DFT results

Q: What does DFT (r2SCAN) give for Th3Os3Ir4B2 (R3m)?
A: The enthalpy of formation is -0.60 eV/atom.

Task: estimate the PBEsol+DMFT at 600 K, paramagnetic result for Ba4CaTc3O12 (R-3m, rhombohedral) (double counting: following, kelvin: 600).
Answer: band gap of the paramagnetic state from DMFT 0.0 eV, largest screened local moment along one axis from paramagnetic DMFT 1.8 μ_B and maximum DMFT instantaneous local moment √⟨m_z²⟩ 2.28 μ_B

Q: What does hybrid DFT (HSE06) give for MnTiI2Cl2 (P-3m1, trigonal)?
A: The magnetic moment per atom is 0.00 μB per atom.

Q: What does DFT (r2SCAN) give for EuPO4 (I41/amd)?
A: The enthalpy of formation is -2.97 eV/atom.
Experimentally, EuPO4 (P21/c) has a formation enthalpy of -1870 kJ/mol (powder, 298 K, oxide melt solution calorimetry).

Task: estimate the r2SCAN+U result for rubidium hexafluorozirconate (P-3m1, trigonal).
Answer: mean atomic volume 17.2 Å3/atom
Experiment gives Rb2ZrF6 (P-3m1) a volume of 17.60 Å³/atom (diffraction).

Task: estimate the r2SCAN+U+rVV10 result for brownmillerite-type Sr2MnGaO5.
Answer: mean atomic volume 13.2 Å3/atom
Measurements on Sr2MnGaO5 (Ima2) find a volume of 13.46 Å³/atom (diffraction).

Task: estimate the r2SCAN+rVV10 result for Cs3AuO2 (Ibam).
Answer: crystallographic density Dx 6.14 g/cc and cohesive energy (E_coh) 3.05 eV/atom

Q: What does r2SCAN+U give for KFeSi2O6 (P1, triclinic)?
A: The enthalpy of formation is -2.63 eV/atom.

Task: estimate the DFT-PBE result for MnRhP (Pnma, orthorhombic).
Answer: maximum local moment m_max 3.05 μ_B, magnetization 0.90 T, magnitude of the spin polarisation P at the Fermi energy 49 % and energy gain of the FM state over the most stable alternative spin configuration 118 meV per magnetic atom
Experiment gives MnRhP (P-62m) a saturation moment per atom of 1.067 μB (single crystal, 2 K, SQUID magnetometry).

Task: estimate the r2SCAN+rVV10 result for Ba2Gd2Sn3Te8 (P2, monoclinic).
Answer: enthalpy of formation -1.14 eV/atom

Q: What does DFT (r2SCAN) give for Tb3ScS6 (R3, rhombohedral)?
A: The crystallographic density Dx is 4.86 g/cc and the formation energy ΔEcp relative to the most competing phases is 38 meV per atom.

Q: What does r2SCAN+rVV10 give for Tl2Lu3AsSe4 (R-3m, rhombohedral)?
A: The crystallographic density Dx is 8.28 g/cc, the formation energy ΔEcp relative to the most competing phases is 2 meV per atom and the cohesive energy (E_coh) is 4.79 eV/atom.

Q: What does DFT (r2SCAN) give for RaBa2Mn2O8 (R-3m, rhombohedral)?
A: The theoretical E_gap is 1.96 eV.

Q: What does r2SCAN+rVV10 give for Pb2Zn(BO3)2 (C2, monoclinic) (treated as non-magnetic)?
A: The enthalpy of formation is -1.96 eV/atom.

Task: estimate the DFT-PBE result for NpPd3Si2 (Imma, orthorhombic).
Answer: mean atomic volume 17.1 Å3/atom

Task: estimate the r2SCAN+rVV10 result for zinc pyrovanadate (P-31m, trigonal).
Answer: mean atomic volume 14.0 Å3/atom
Experimentally, Zn2V2O7 (C2/m) has a volume of 12.71 Å³/atom (diffraction).

Q: What does hybrid DFT (HSE06) give for tetragonal terbium oxide hydroxide (remark: 4f levels left out)?
A: The theoretical smallest direct gap is 6.74 eV.

Task: estimate the DFT (r2SCAN) result for CaCoFe2O6 (C2, monoclinic) (remark: the magnetic order is undecided).
Answer: maximum local moment m_max 3.79 μ_B, magnetization 0.00 T and energy gain of the FM state over the most stable alternative spin configuration -29 meV per magnetic atom

Task: estimate the DFT (r2SCAN) result for AuSi2P3 (Imm2).
Answer: mean atomic volume 19.1 Å3/atom

Task: estimate the r2SCAN+U+rVV10 result for MnNbI6 (R3, rhombohedral).
Answer: mean atomic volume 36.8 Å3/atom

Q: What does r2SCAN+rVV10 give for iron(III) antimonate (Pnc2, orthorhombic)?
A: The magnetic moment per atom is 0.00 μB per atom.

Q: What does DFT (r2SCAN) give for SrMgSi (P4/nmm, tetragonal)?
A: The crystallographic density Dx is 3.00 g/cc, the formation energy ΔEcp relative to the most competing phases is -76 meV per atom, the cohesive energy (E_coh) is 3.20 eV/atom and the total DOS at the Fermi energy is 0.03 per eV per atom.

Q: What does DFT (r2SCAN) give for NaNi2O4 (P21/m, monoclinic)?
A: The enthalpy of formation is -1.27 eV/atom.

Q: What does r2SCAN+rVV10 give for La3Ag3Sb4 (I-43d, cubic)?
A: The mean atomic volume is 26.3 Å3/atom.

Task: estimate the r2SCAN+rVV10 result for CoTaTe (P4/nmm, tetragonal) (remark: the magnetic order is undecided).
Answer: maximum local moment m_max 1.02 μ_B, magnetization 0.11 T, magnitude of the spin polarisation P at the Fermi energy 38 % and energy gain of the FM state over the most stable alternative spin configuration 1.8 meV per magnetic atom

Task: estimate the DFT (r2SCAN) result for CeRu3Si2 (P6/mmm, hexagonal).
Answer: maximum local moment m_max 0.69 μ_B, magnetization 0.06 T, magnitude of the spin polarisation P at the Fermi energy 31 % and energy gain of the FM state over the most stable alternative spin configuration 3 meV per magnetic atom

Task: estimate the DFT (r2SCAN) result for KBePdF5 (C2/c, monoclinic).
Answer: enthalpy of formation -2.61 eV/atom

Task: estimate the DFT (r2SCAN) result for RbCr5Te6Se2 (C2/m, monoclinic).
Answer: maximum eigenvalue of the hole effective-mass tensor 1.06 m_0, DOS effective mass md* for holes 0.90 m_0, energy separation to the next band at the valence band maximum 0.02 eV and closest approach in energy of the top valence band to the next lower band around the VBM 0.00 eV

Task: estimate the r2SCAN+rVV10 result for TaI2Cl2 (Immm, orthorhombic).
Answer: mean atomic volume 30.5 Å3/atom

Task: estimate the DFT (r2SCAN) result for divanadium hydride (P42/mmc, tetragonal).
Answer: enthalpy of formation -0.08 eV/atom

Task: estimate the DFT-PBE result for Ba2Al5 (Cmcm, orthorhombic).
Answer: magnetic moment per atom 0.00 μB per atom

Task: estimate the r2SCAN+rVV10 result for Bi2MgSe4 (R-3m, rhombohedral).
Answer: crystallographic density Dx 6.74 g/cc, formation energy ΔEcp relative to the most competing phases 12 meV per atom and cohesive energy (E_coh) 3.25 eV/atom